LDA gives an atomically thin sheet of CrGeTe₃ (strained +3.6% along both in-plane axes) an average electron effective mass of 0.67 m₀.
r²SCAN predicts that trinickel boride in Pnma, #62 has a unit-cell parameter a of 5.154 Å, a unit-cell edge length b of 6.556 Å, a unit-cell parameter c of 4.338 Å, a density of 8.469 g/cm³, an average distance from each atom to its closest neighbor of 2.009 Å and a minimum first-shell distance around Ni of 2.009 Å. In the lab, Ni3B (Pnma) shows a = 5.222, b = 6.617, c = 4.392 Å (polycrystal, 293 K, Guinier powder X-ray diffraction, on the paper's own axes) and a density of 8.17 g/cm³ (298 K).
GFN1-xTB (tight binding) predicts that CGe₄Si₃ in Cm, #8 (under biaxial strain of -1.2% in the (001) plane) has a V/N of 20.2 Å³ per atom.
PET-MAD-S 1.6+D3(BJ) (machine-learned potential) predicts that Pb₂HfTiO₆ (lead hafnium titanium oxide) in Pmm2, #25 (under biaxial strain of +1.6% in the (001) plane) has a V/N of 13.6 Å³ per atom.
SevenNet-l3i5 (machine-learned potential) gives O₃PbRuTe in Amm2, #38 a lowest optical phonon frequency at Γ (imaginary shown as negative) of 27.77 cm⁻¹.
PBEsol predicts that Ruddlesden–Popper Li₂Nb₂O₇Sr in I4/mmm, #139 (under biaxial strain of +1.5% in the (001) plane) has a strain along the (001) plane normal of -1.995 %.
rigid-ion Morse (force field) gives MgZn5O6 in Cm (+2.4% biaxial strain in the (001) plane) a strain energy per atom of 6.122 meV/atom and an avg. in-plane stress (+ = tension) of 3.070 GPa.
optB88-vdW predicts that an atomically thin sheet of SbScSeTe₂ (remark: doubtful) has an IP of 6.05 eV.